Simulation summary

At the revPBE+D3 level, Na$_2$ZnGe$_2$Se$_6$ [I4/mcm] shows a formation energy per atom of -0.61 eV per atom.
At the LDA level, stibnite Sb$_2$S$_3$ [Pnma] shows a formation energy per atom of -0.31 eV per atom. Measurements on it find a formation enthalpy of -141.8 kJ/mol (298 K).
At the PBE level, Ag7AsS6 [P213] shows a formation energy per atom of -0.07 eV per atom. Measurements on it find a formation enthalpy of -201 kJ/mol (by electromotive force measurements).
According to revTPSS, PbCu$_2$O$_2$ [C2/c] has a formation energy per atom of -0.60 eV per atom.
At the LAK level, Ba3Er2P4S16 [Pbcn] shows a formation energy per atom of -1.38 eV per atom.
At the LDA level, CeSn3 [Pm-3m] shows a formation energy per atom of -0.57 eV per atom. When CeSn3 (Pm-3m) is measured, the formation enthalpy is -234.4 kJ/mol (powder, direct calorimetry).
According to PBE, Li$_2$ZnGe [F$\bar{4}$3m] has a formation energy per atom of -0.33 eV per atom.
At the AM05 level, UB4 [P4/mbm] shows a formation energy per atom of -0.50 eV per atom. Measurements on it find a formation enthalpy of -245.6 kJ/mol (tetragonal, 298 K).
According to RPBE, K$_3$Nb$_2$AsSe$_{11}$ [Cc] (remark: it relaxed far from the starting structure) has a formation energy per atom of -0.70 eV per atom.
At the vdW-DF3-opt2 level, rocksalt RbF [Fm$\bar{3}$m] shows a formation energy per atom of -2.81 eV per atom. As measured, RbF (Fm-3m) has a formation enthalpy of -549 kJ/mol, or -2.85 eV/atom (298 K).
According to r2SCAN+D3, LiOH [P4/nmm] has a formation energy per atom of -1.67 eV per atom. Experiment gives it a formation enthalpy of -484.93 kJ/mol (298.15 K).
At the r2SCAN level, CsCl-type ScIr shows a formation energy per atom of -1.13 eV per atom. Experiment gives it a formation enthalpy of -180 kJ/mol (give or take 0.031, by direct synthesis calorimetry).
At the vdW-DF3-opt2 level, Na$_2$IrO$_3$ [C2/m] shows a formation energy per atom of -1.35 eV per atom.
According to PBE, BaMgF$_4$ [Cmc2$_1$] has a formation energy per atom of -3.70 eV per atom.
At the MS2 level, A15 Mo3Al [Pm-3n] shows a formation energy per atom of -0.22 eV per atom.
At the rVV10 level, sulvanite Cu$_3$NbS$_4$ [P$\bar{4}$3m] shows a formation energy per atom of -0.60 eV per atom.
According to MACE-MPA-0 (a learned potential that was trained on PBE), at its own relaxed structure and not DFT's, CrCl$_2$ [Pnnm] has a formation energy per atom of -0.93 eV per atom. Experiment gives it a formation enthalpy of -94.56 kcal/mol (298 K).
According to revTPSS, Ca2MgSi2O7 [P-421m] has a formation energy per atom of -3.02 eV per atom. Experimentally, it has a formation enthalpy of -3.3487 eV/atom (akermanite, 298 K).
At the BEEF-vdW, with its ensemble's spread level, Sb2O5 [C2/c] shows a formation energy per atom of -1.18 eV per atom. When it is measured, the formation enthalpy is -1.439 eV/atom (298 K).
According to SCAN, CdI2-type TiTe$_2$ has a formation energy per atom of -0.75 eV per atom. When it is measured, the formation enthalpy is -50.9 kcal/mol.
At the MACE-MPA-0 (a learned potential that was trained on PBE), at its own relaxed structure and not DFT's level, alpha-SnO [P4/nmm] shows a formation energy per atom of -1.24 eV per atom. In experiments on SnO (P4/nmm), the formation enthalpy is -286 kJ/mol (298 K).
According to HSE06+D3, YbFe$_2$O$_4$ [R$\bar{3}$m] (remark: D3 may have made this false) has a formation energy per atom of -2.33 eV per atom.
At the OFR2 level, NbSe$_3$ [P2$_1$/m] shows a formation energy per atom of -0.77 eV per atom.
At the PBE+U level, crocoite (PbCrO$_4$) shows a formation energy per atom of -1.76 eV per atom. Experimentally, PbCrO4 (P21/c) has a formation enthalpy of -217.7 kcal/mol (298 K).